| Compound | Symmetry | Case | Theory | Volume [Å3/atom] | experiment |
|---|---|---|---|---|---|
| columbium | - | at 6 GPa | SCAN | 17.2 | Nb (Im-3m) at ambient pressure: volume = 18.56 Å³/atom (diffraction) |
| trigonal ordered AlTe0.5Se0.25S0.25 | P3m1, no. 156 | - | PBE+D3(BJ) | 26.6 | - |
| monoclinic ordered Hf0.5Zr0.5O2 | Pc, no. 7 | +1.5% biaxial strain in the (010) plane | DFT (PBE) | 11.7 | - |
| anatase (titanium(IV) oxide) | - | at 6 GPa | r2SCAN meta-GGA | 11.1 | TiO2 (I41/amd) at ambient pressure: volume = 11.35 Å³/atom (298 K, diffraction) |